Simulation summary

strontium niobium selenide (Sr₂Nb₂Se₇) (Cmc2₁) | r2SCAN50 | calculated smallest direct gap 2.264 eV
lithium scandium gallium sulfide (Li₂ScGaS₄) (I-4) | DFT-HSE06 | calculated smallest direct gap 4.083 eV
lithium zinc gallium selenide (LiZn₂GaSe₄) (I-42m) | HISS | calculated smallest direct gap 3.218 eV | hole mass (harmonic mean over directions) 0.431 m_e | shear modulus (Hill average) 26.58 GPa | Young's modulus (Hill average) 68.66 GPa | elastic constant C11 76.93 GPa | elastic constant C12 40.77 GPa
Ag2Cu2TiS4 (I-42m) | WC (remark: doubtful: the result may owe much to the strain of another method's geometry) | calculated smallest direct gap 1.621 eV
Ag2GeTe3 (Cmc21) | DFT-HSE06 | calculated smallest direct gap 0.707 eV
Ruddlesden-Popper barium orthostannate, -0.5% uniaxial strain along [001] | DD-RSH-CAM | calculated smallest direct gap 5.988 eV
wurtzite indium(III) phosphide (P6₃mc), +0.75% uniaxial strain along [1-100] | DFT-HSE06 | calculated smallest direct gap 1.436 eV | energy relative to the unstrained cell 0.387 meV/atom | uniaxial stress, positive in tension 0.715 GPa; vs experimental value: InP (P63mc): band gap 1.42 eV (nanostructure, 300 K, photoluminescence)
strontium copper telluride (SrCu₂Te₂) (I4/mmm), -1.2% uniaxial strain along [100] | DFT-PBEsol | calculated smallest direct gap 0.180 eV
Rb2ZnBr4 (I4/mmm) | GW (G₀W₀@HSE06) | calculated smallest direct gap 5.344 eV
AlGa₃PAs₃ (Amm2), +0.75% biaxial strain in the (001) plane | DFT-PBEsol | calculated smallest direct gap 0.796 eV
BiBa₄TeSBr (I-4m2) | DFT-HSE06 | calculated smallest direct gap 1.168 eV | hole mass (harmonic mean over directions) 0.378 m_e
AlZnAsS (R3m) | DFT (LDA) | calculated smallest direct gap 1.100 eV
AgBa₂AsO₆ (I4/m), on the lattice of Ba2AgSbO6 | DFT-HSE06 | calculated smallest direct gap 1.681 eV
rubidium silver hafnium sulfide (Rb₂Ag₂HfS₄) (C222) | DFT-HSE06 | calculated smallest direct gap 3.391 eV
cadmium thiogallate (P-42m) | DFT-HSE06 | calculated smallest direct gap 2.910 eV; vs experimental value: CdGa2S4 (thiogallate, I-4): smallest direct gap 3.25 eV (300 K, forbidden transition, optical)
Li-Ti-Rh-Sn compound LiTiRhSn (F-43m) | evGW0@r2SCAN | calculated smallest direct gap 1.886 eV
MgHg₂STe₂ (Cm) | HISS+SOC | calculated smallest direct gap 1.012 eV
B2NP (P-4m2) | DFT-r2SCAN | calculated smallest direct gap 1.591 eV
BaCaSe2 (P63/mmc) | SCAN | calculated smallest direct gap 2.842 eV
MgGeAs₂O₈ (C2/m), on the lattice of MgGeP2O8 | MVS | calculated smallest direct gap 3.648 eV
cubic titanium(IV) sulfide | PBEsol0 | calculated smallest direct gap 0.650 eV
indium gallium aluminum arsenide (InGaAlAs₃) (P6₃mc) | RS-DDH | calculated smallest direct gap 0.769 eV
calcium cadmium selenide (CaCdSe₂) (R-3m) | PBE0 | calculated smallest direct gap 3.231 eV
Al₅P₃O₃ (Pmm2) | DFT-HSE06 | calculated smallest direct gap 1.462 eV | hole mass (harmonic mean over directions) 0.403 m_e | shear modulus (Hill average) 40.32 GPa | Young's modulus (Hill average) 105.0 GPa | Poisson's ratio (Hill average) 0.303 | longitudinal speed of sound in a polycrystal 7.816 km/s